Calculated properties

r²SCAN+rVV10 run on CsRbIn2Sb2Te2 (space group P2_1/c) finished: calculated direct gap Eg^dir = 1.15 eV
HSE06 hybrid DFT run on wurtzite BeSe (space group P63mc) finished: calculated direct gap Eg^dir = 4.98 eV, calculated band gap including spin-orbit coupling = 3.95 eV, density = 4.27 g/cm³, ΔE vs. competing phases = 7 meV/atom; vs observed: BeSe (F-43m): band gap 4.2 eV; BeSe (sphalerite, F-43m): density 4.315 g/cm³; BeSe (zincblende, F-43m): smallest direct gap 5.5 eV (direct gap at zone centre)
r2SCAN meta-GGA run on YTi5Pt5AuSnGe5 (space group Pmm2) finished: calculated direct gap Eg^dir = 0.83 eV
HSE06 hybrid DFT run on Ca3Ga3Ge2NbO14 (space group P321) finished: calculated direct gap Eg^dir = 5.29 eV, calculated band gap including spin-orbit coupling = 5.20 eV, density = 4.50 g/cm³, ΔE vs. competing phases = 20 meV/atom
HSE06 hybrid DFT run on CaCeHfPN5 (space group Fmmm) finished: calculated direct gap Eg^dir = 1.95 eV, calculated band gap including spin-orbit coupling = 1.81 eV
HSE06 hybrid DFT run on K4V2O7 (space group P2_12_12_1) finished: calculated direct gap Eg^dir = 5.42 eV
HSE06 hybrid DFT run on BeIn2S4 (space group Pc) finished: calculated direct gap Eg^dir = 2.88 eV
HSE06 hybrid DFT run on Li2GeO3 (space group Cmc21) finished: calculated direct gap Eg^dir = 5.72 eV; vs observed: optical gap 6.0 eV
HSE06 hybrid DFT run on CsNbB2O6 (space group Pmn21) finished: calculated direct gap Eg^dir = 5.09 eV, calculated band gap including spin-orbit coupling = 4.81 eV
HSE06 hybrid DFT run on KCaReO5 (space group P4/nmm) finished: calculated direct gap Eg^dir = 3.32 eV
r²SCAN+U+rVV10 run on Cu2Si2O5 (space group I2_12_12_1) finished: calculated direct gap Eg^dir = 3.08 eV
HSE06 hybrid DFT run on BaSrH4 (space group P4/mmm) finished: calculated direct gap Eg^dir = 2.03 eV, calculated band gap including spin-orbit coupling = 1.70 eV